Computed values

Compound  Space group  System  Functional  Remark  Result  experiment
monoclinic GaAlO$_{3}$  -  -  HSE06@PBE  -  computed widest DOS gap near the Fermi level E$_{F}$ 5.302 eV; computed highest occupied to lowest unoccupied eigenvalue gap 5.302 eV  GaAlO3 (alloy, R-3c): band gap 6.45 eV (film, XPS energy-loss onset)
Cs2Hg3S4  Ibam  Ba substituting for Cs, 25% Ba  PBEsol  -  computed widest DOS gap near the Fermi level E$_{F}$ 1.370 eV; computed highest occupied to lowest unoccupied eigenvalue gap 0.000 eV  undoped Cs2Hg3S4 (Ibam): band gap 2.81 eV (direct)
O2 Si1  C2  P atom occupying an O lattice site (PO) (site 3 of 5), 1/16 substitution  PBEsol  -  computed widest DOS gap near the Fermi level E$_{F}$ 2.739 eV; computed highest occupied to lowest unoccupied eigenvalue gap 1.224 eV  undoped O2 Si1 (quartz, P3121): band gap 9.0 eV (approximate)
PbSb2O6-type CaSb$_{2}$O$_{6}$  -  N atom occupying an O lattice site (NO), 2.08% N doping  LDA  doubtful  computed widest DOS gap near the Fermi level E$_{F}$ 1.476 eV  undoped CaSb2O6 (P-31m): band gap 5.0 eV (powder, optical)
Ga2 S2 Te1  I4$_{1}$md  neutral vacant S site (VS), 30-atom supercell  PBE  -  computed widest DOS gap near the Fermi level E$_{F}$ 1.532 eV; computed highest occupied to lowest unoccupied eigenvalue gap 1.532 eV  -
Cd2 S1 Se1  P$\bar{4}$m2  neutral antisite S on the Se sublattice (SSe) (site 1 of 2), 24-atom supercell  LDA  doubtful  computed widest DOS gap near the Fermi level E$_{F}$ 0.508 eV  -
CdZn5S6  P3m1  -  r2SCAN  -  computed widest DOS gap near the Fermi level E$_{F}$ 2.135 eV; computed highest occupied to lowest unoccupied eigenvalue gap 2.135 eV  -
O3 W1  P4/nmm  neutral vacant O site (VO) (next to 1 W), 32-atom supercell  LDA  -  computed widest DOS gap near the Fermi level E$_{F}$ 0.606 eV; computed highest occupied to lowest unoccupied eigenvalue gap 0.000 eV  undoped O3 W1 (phase not stated): band gap 2.6 eV (direct)
hexagonal La$_{2}$O$_{2}$S  -  neutral vacant La site (VLa), 30-atom supercell  HSE03  -  computed widest DOS gap near the Fermi level E$_{F}$ 3.507 eV; computed highest occupied to lowest unoccupied eigenvalue gap 0.000 eV; net spin magnetic moment per cell 3 μ_B; maximum spin magnetic moment on a single atom 0.302 μ_B  -
Cd3 S1 Se5 Zn3  P3m1  neutral antisite S on the Se sublattice (SSe) (site 2 of 5), 36-atom supercell  HSE06@PBE  -  computed widest DOS gap near the Fermi level E$_{F}$ 1.566 eV; computed highest occupied to lowest unoccupied eigenvalue gap 1.566 eV  -
Mg1 O4 Si1 Zn1  Imma  -  optB88-vdW  -  computed widest DOS gap near the Fermi level E$_{F}$ 3.012 eV; computed highest occupied to lowest unoccupied eigenvalue gap 3.012 eV  -
Cl1 Cs1 I1 Tl1  P4mm  Se atom occupying a Cl lattice site (SeCl), 12.5% Se doping  HSE06@PBE  -  computed widest DOS gap near the Fermi level E$_{F}$ 2.055 eV; computed highest occupied to lowest unoccupied eigenvalue gap 0.846 eV; net spin magnetic moment per cell 1 μ_B; maximum spin magnetic moment on a single atom 0.186 μ_B  -